Task: estimate the MACE-MPA-0 (machine-learned potential) result for Cu3ScY2 in P4/mmm, no. 123.
Answer: G_VRH 37.09 GPa, aggregate Young's modulus Y (VRH) 94.91 GPa, elastic tensor component C11 106.0 GPa, elastic tensor component C12 51.28 GPa, elastic tensor component C13 50.05 GPa and elastic tensor component C33 133.5 GPa

Task: estimate the PBEsol+DMFT result for a PdCrAs(10-10) slab in P-62m, no. 189 (slab thickness = 5.6 Å).
Answer: max. long-lived d moment (PM state) 4.302 μB and max. instantaneous d moment 4.393 μB

Q: What does optB88-vdW give for a Sn4RhLa2(110) slab in Amm2, no. 38 (slab thickness = 4.8 Å) (remark: doubtful: it includes the strain energy of another functional's geometry)?
A: The E_surf is 0.9 J m-2.

Q: What does vdW-DF3-opt2 give for a Pd3Mo2(101) slab in I4/mmm, no. 139 (slab thickness = 8.1 Å)?
A: The electron work function is 4.8 eV.

Q: What does hybrid DFT (HSE06) give for an Al3GaN2P2(11-20) slab in P3m1, no. 156 (slab thickness = 7.0 Å) (remark: doubtful: it includes the strain energy of another functional's geometry)?
A: The E_surf is 0.5 J m-2.

Q: What does hybrid DFT (HSE06) give for Sn3HgCd2Ag6S6Se6 in P1, no. 1?
A: The computed VBM–CBM gap is 0.9 eV.

Q: What does DFT (r2SCAN) give for neutral interstitial H in zinc-blende BePo (supercell of 32 atoms, under beryllium-rich conditions)?
A: The E_f is 2.4 eV.

Q: What does HSE03 give for the (11-20) surface of Cr2C in R-3m (5.5 Å film)?
A: The density of states within about 0.2 eV of the Fermi energy is 0.676 states/eV per atom.

Task: estimate the DFT (PBEsol) result for SnAl2ZnN4 in Pm, no. 6.
Answer: density 5.122 g/cm^3, mean nearest-neighbour distance 1.922 Å, a-axis lattice constant 5.278 Å, cell parameter along the b axis 3.238 Å, c lattice constant 5.579 Å and β (conventional cell) 90.01 °

Q: What does r2SCAN+SOC give for a neutral Se interstitial in Hg2Cd3Se5 in Cm, no. 8 (vs. pure elements, 30 atoms/cell) (remark: doubtful: it includes the strain energy of another functional's geometry)?
A: The E_f is 1.4 eV.

Task: estimate the hybrid DFT (HSE06) result for a neutral vacancy on the Ga sublattice (site 1 of 2) in AlGa3Sb4 in C2221, no. 20 (32-atom supercell).
Answer: computed largest gap near EF 0.641 eV and computed energy of the lowest unoccupied state relative to the highest occupied state 0.000 eV

Q: What does HISS give for O at the N position in BiInTi4N2 in P-6m2, no. 187 (1 in every 8 substituted)?
A: The density of states within about 0.4 eV of the Fermi energy is 0.410 states/eV per atom.

Q: What does PET-OMat-S (machine-learned potential) give for Sm3SbO3 in C2/m, no. 12?
A: The volume per atom is 20 Å³ per atom.
Measurements on it find a volume of 19.74 Å³/atom (293 K, diffraction).

Q: What does DFT (PBEsol) give for Cr at the Si position in ilmenite-type ZnSiO3 (1 in every 8 substituted)?
A: The total magnetization of the cell is 2.001 μB and the largest single-site spin moment (m_max) is 1.961 μB.

Task: estimate the SevenNet-l3i5 (machine-learned potential) result for a LaSeCl(100) slab in Pnma, no. 62 (slab thickness = 11.3 Å).
Answer: E_surf 0.6 J m-2

Q: What does DFT (PBEsol) give for a SnSeTe(110) slab in Pnma, no. 62 (slab thickness = 7.8 Å)?
A: The computed VBM–CBM gap is 0.0 eV.

Q: What does hybrid DFT (HSE06) give for a neutral vacancy on the Cu sublattice in SnMnCuSe4 in Imma, no. 74 (28-atom supercell)?
A: The density of states within about 0.4 eV of the Fermi energy is 0.193 states/eV per atom, the spin polarization near EF is 62.15 %, the total magnetization of the cell is 14.49 μB and the largest single-site spin moment (m_max) is 3.987 μB.

Q: What does PBEsol+SOC give for a neutral vacancy on the Pt sublattice (next to 2 Al and 10 Pt) in AlPt7 in Fm-3m, no. 225 (supercell of 32 atoms, under aluminum-rich conditions)?
A: The E_f is 0.9 eV.

Q: What does HSE06+D3 give for Zr2HfS5Te in P1, no. 1?
A: The hole effective mass mh* harmonically averaged over directions is 0.379 mₑ and the energy relative to the composition-weighted average of Hf3S5Te and Zr3S5Te in their R3 forms is 0.608 meV per atom.

Task: estimate the DFT (PBEsol) result for Bi substituting for Rh in CuRhF6 in R-3 (1 in 4).
Answer: computed largest gap near EF 0.997 eV and computed energy of the lowest unoccupied state relative to the highest occupied state 0.000 eV

Q: What does PET-MAD-S 1.6 (machine-learned potential) give for Zr3NbHf2GeSi2 in Amm2, no. 38?
A: The bulk elastic modulus is 122 GPa.

Q: What does PET-OMat-S (machine-learned potential) give for Co8Fe in I4/mmm, no. 139?
A: The bulk elastic modulus is 174 GPa.

Q: What does hybrid DFT (HSE06) give for the (110) surface of Mg4YPt5 in P4/mmm (9.4 Å film)?
A: The electron work function is 4.0 eV.

Task: estimate the hybrid DFT (HSE06) result for an AgPdPt2Mg4(11-20) slab in R-3m, no. 166 (slab thickness = 9.0 Å).
Answer: electron work function 4.0 eV